When rhombohedral PbB2SnO6 (space group R-3) is calculated with r2SCAN, the hole conductivity effective mass (directional harmonic mean) is 1.880 m0.

We ran r2SCAN on a sheet of GaN and found that its computed band-gap energy is 2.7 eV.

We ran PBEsol on orthorhombic CaTiO3 (space group Pnma) and found that its unit-cell parameter a is 5.431 Å, its lattice constant b is 7.584 Å, its c-axis length is 5.331 Å, its ρ is 4.112 g/cm³, its mean NN distance is 2.022 Å and its minimum first-shell coordination distance d_min of Ca is 2.320 Å. In experiments on it, a = 5.44, b = 7.639, c = 5.38 Å (diffraction, on the paper's own axes) and the density is 4.01 g/cm³ (perovskite, orthorhombic).

When InGa3S4 (space group P3m1) is calculated with optB88-vdW, the computed band-gap energy is 1.2 eV.

When orthorhombic CaSrSi (space group Pnma) (+2% biaxial strain parallel to (001), zero out-of-plane strain) is calculated with PBEsol, the hole conductivity effective mass (directional harmonic mean) is 0.447 m0, the E_strain is 5.747 meV atom⁻¹ and the mean in-plane stress (negative in compression) is 1.567 GPa.

We ran PBEsol on orthorhombic MnRuO4 (space group Pmmm) (ε_biax = -1% in the (001) plane) and found that its unit-cell parameter a is 2.945 Å, its lattice constant b is 6.200 Å, its c-axis length is 6.312 Å, its ρ is 6.340 g/cm³, its mean NN distance is 1.890 Å and its minimum first-shell coordination distance d_min of Ru is 1.902 Å.

When Rb3BiSbCl9 (space group P3m1) is calculated with PBEsol (remark: doubtful: it includes the strain energy of another functional's geometry), the ΔHf is -1.5 eV/atom.

When hexagonal TaO2 (space group P6_3/mmc) is calculated with PBE+D3(BJ), the ρ is 9.452 g/cm³, the mean NN distance is 2.079 Å, the unit-cell parameter a is 2.964 Å, the c-axis length is 9.835 Å and the O-site bond length averaged over the 3 nearest neighbours is 2.079 Å. When TaO2 (tetragonal, P42/mnm) is measured, the density is 10 g/cm³ (298 K).